DFT results

Task: estimate the r2SCAN result for double perovskite LiLa2RuO6 (ε_[100] = +1%, uniaxial).
Answer: calculated band gap E_g 1.00 eV

Q: What does r²SCAN+rVV10 give for trigonal W2RuPt2Si4 [P3m1]?
A: The calculated band gap E_g is 0.00 eV.

Experiment gives Pd2Sn (C37, Pnma) a band gap of 0 eV (a metal, no gap).
Q: What does HSE06 give for orthorhombic Pd2Sn [Cmc2_1]?
A: The calculated band gap E_g is 0.00 eV.

In experiments on unstrained NbO2 (I41/a), the band gap is 0.88 eV.
Task: estimate the revTPSS result for α-NbO2 [I4_1/a] (-1% equibiaxial strain in (001)).
Answer: calculated band gap E_g 0.49 eV

Q: What does HSE06@PBE give for tetragonal CSi7 [I-42m]?
A: The calculated band gap E_g is 0.97 eV.

Q: What does PBE0@PBE give for monoclinic Mg3Bi2S2Cl8 [C2/m]?
A: The calculated band gap E_g is 3.71 eV.

Task: estimate the LC-ωPBE result for tetragonal BaCaTi2O6 [P4/mmm].
Answer: calculated band gap E_g 8.52 eV

Task: estimate the HSE06 result for trigonal PbGe8Si3 [P3m1].
Answer: calculated band gap E_g 0.00 eV

Q: What does HSE06 give for tetragonal Sr4CaCd [P4/mmm]?
A: The calculated band gap E_g is 0.00 eV.

Experimentally, Sb (amorphous) has a band gap of 0.1 eV.
Task: estimate the HSE06 result for orthorhombic Sb [Cmmm].
Answer: calculated band gap E_g 0.00 eV

Q: What does HSE06 give for VIr4Pd3 [I4/mmm]?
A: The calculated band gap E_g is 0.00 eV.

Q: What does r2SCAN give for orthorhombic VPt3 [Pmmn]?
A: The calculated band gap E_g is 0.00 eV.

Measurements on La3NbO7 (phase not stated) find a band gap of 3.9 eV (powder).
Q: What does r2SCAN give for weberite-type La3NbO7 [Pnma]?
A: The calculated band gap E_g is 3.46 eV.

As measured, CdGeAs2 (I-42d) at ambient pressure has a band gap of 0.56 eV (295 K, infrared transmission).
Task: estimate the PBEsol result for chalcopyrite CdGeAs2 (under 1 GPa pressure).
Answer: calculated band gap E_g 0.00 eV

Q: What does HSE06 give for monoclinic In4CuO7 [C2/m] (under 8 GPa pressure)?
A: The calculated band gap E_g is 0.00 eV.

Q: What does PBEsol give for cubic Sr4Ga6O12S [I-43m] (in the Sr4Al6O12S lattice)?
A: The calculated band gap E_g is 2.84 eV.